Computed values

- Al2 Ga3 In1 Sb6 [Pmm2]: LDA formation energy -0.11 eV per atom
- S2 Sb1 Y3 [Immm]: r2SCAN computed band gap 0.00 eV
- YVS4 [I41/amd]: r2SCAN formation energy -1.44 eV per atom
- germanium(IV) sulfide (GeS$_{2}$) [I-42d], +2.4% equibiaxial strain in (110): HISS lowest optical phonon at the zone centre (negative if imaginary) 96.05 cm⁻¹
- Ag1 Au2 Zn1 [P4/mmm]: LAK (remark: doubtful) mean Fermi velocity 11.34 10⁵ m/s
- Bi2 O1 S2 [P4/nmm], +1% equibiaxial strain in (001): PET-MAD-S 1.6+D3(BJ) (machine-learned potential) (remark: without LO-TO splitting) highest zone-center phonon 469 cm⁻¹
- ordered In$_{0.75}$Al$_{0.25}$As$_{0.5}$Sb$_{0.25}$P$_{0.25}$ [Cm]: PBEsol shear modulus (Hill average) 27.75 GPa, Young's modulus (Hill average) 71.70 GPa, highest zone-centre vibration of the computed cell 362.2 cm⁻¹, energy of mixing from In3AlAs2Sb2 and In3AlAs2P2 in the Cmm2 structure 14.78 meV/atom, Poisson's ratio (Hill average) 0.292, Vickers hardness (empirical estimate) 4.190 GPa
- Mn2 Pd1 Pt1 [P4/mmm]: PBEsol (remark: not the ground state) density of states within about 0.2 eV of the Fermi level 0.497 states/eV per atom, mean Fermi velocity 5.271 10⁵ m/s, spin polarisation near the Fermi level -24.39 %, shear modulus (Hill average) 64.28 GPa, Young's modulus (Hill average) 170.8 GPa, elastic constant C11 234.7 GPa
- Au1 Mg1 Ti1 Zn1 [F-43m]: PET-OMat-S (machine-learned potential) volume 16.9 Å³ per atom
- BaWS4 [I41/a]: PBE0+SOC elastic constant C33 38.28 GPa, elastic constant C44 8.56 GPa, Poisson's ratio (Hill average) 0.407, longitudinal speed of sound in a polycrystal 2.956 km/s, transverse speed of sound in a polycrystal 1.170 km/s, elastic Debye temperature 128.6 K
- Al1 As1 Ga3 N3 [Pm]: r2SCAN formation energy -0.52 eV per atom
- nickel(II) orthosilicate (Ni$_{2}$SiO$_{4}$) [Fd-3m], (111) in-plane biaxial strain of +3%, no out-of-plane cell relaxation: TPSS largest spin moment on one atom 1.617 μB; vs experimental value: unstrained Ni2SiO4 (Pnma): ordered moment 2.03 μB (for Ni, 2 K, neutron powder diffraction)
- ordered Mg$_{0.4}$Zn$_{0.6}$S$_{0.4}$Se$_{0.6}$ [R3m]: r²SCAN+rVV10 electron effective mass 0.18 electron masses
- As1 B5 P3 Sb1 [R3m]: PBEsol formation energy -0.10 eV per atom
- C3 Ta2 V1 [P4/nmm]: BEEF-vdW volume 10.6 Å³ per atom
- In1 S2 Ta1 [P-6m2], +2.4% axial strain along [0001] at fixed cross-section: r2SCAN density of states within about 0.2 eV of the Fermi level 0.371 states/eV per atom, mean Fermi velocity 5.352 10⁵ m/s, Drude plasma energy (mean over directions) 3.963 eV, Drude plasma energy (in the basal plane) 4.373 eV, Drude plasma energy (along c) 2.979 eV, resistivity times mean free path, ρλ (mean over directions) 20.47 10⁻¹⁶ Ω m²
- C1 Ga1 Li1 [F-43m]: PBEsol+D3(BJ) hole mass (harmonic mean over directions) 0.275 m_e
- Sn5Si3 [Amm2]: GFN1-xTB (tight binding) lowest optical phonon at the zone centre (negative if imaginary) -30.11 cm⁻¹
- Bi1 H6 Li1 [P312]: HSE06 (remark: doubtful) computed band gap 0.22 eV
- Ag1 O3 Se1 [P2$_{1}$/m]: MACE-MPA-0 (machine-learned potential) (remark: doubtful: it relaxed to a cell whose proportions differ from the given one's by over 8%) volume 13.6 Å³ per atom
- Sc4Zn3Mg [R-3m], on the lattice of Sc4Zn3Al: LDA computed band gap 0.00 eV
- Ag1 Al2 Cu1 Te4 [I-42m]: mTASK hole mass (harmonic mean over directions) 0.373 m_e
- As1 In1 Pd5 [P4/mmm]: HISS density of states within about 0.2 eV of the Fermi level 0.122 states/eV per atom
- Au2 Ba1 La1 Zn2 [P-3m1]: PET-OMAD-S (machine-learned potential) elastic constant C44 11.57 GPa, Poisson's ratio (Hill average) 0.365, longitudinal speed of sound in a polycrystal 2.875 km/s, transverse speed of sound in a polycrystal 1.327 km/s, elastic Debye temperature 152.8 K
- rock-salt ScN [Fm-3m], -1.5% biaxial strain in the (110) plane: PET-OMat-S (machine-learned potential) energy relative to the unstrained cell 7.601 meV/atom, mean in-plane stress, positive in tension -7.161 GPa
- Cd3HgTe4 [R3m], at 2 GPa: LDA (remark: without LO-TO splitting) highest zone-center phonon 174 cm⁻¹
- Ag1 Br4 Cu2 K1 [I222]: PET-OMat-S (machine-learned potential) lowest optical phonon at the zone centre (negative if imaginary) 31.46 cm⁻¹
- K2SrSnTe4 [I-42m], -0.75% uniaxial strain along [100]: HSE06 computed band gap 1.72 eV
- Bi2 Br1 O4 Tm1 [P4/mmm], +1.5% equibiaxial strain in (001): v2-sregTM density of states within about 0.2 eV of the Fermi level 0.649 states/eV per atom, spin polarisation near the Fermi level -100 %, largest spin moment on one atom 1.912 μB
- CuAgTe4O10 [P-1]: r²SCAN+D3(BJ) formation energy -0.91 eV per atom
- ordered AlSCl$_{0.5}$Br$_{0.5}$ [Cm]: HSE06+D3 (remark: without LO-TO splitting) highest zone-center phonon 572 cm⁻¹
- As3 B2 In1 [I-4m2]: PBEsol density of states within about 0.2 eV of the Fermi level 0.048 states/eV per atom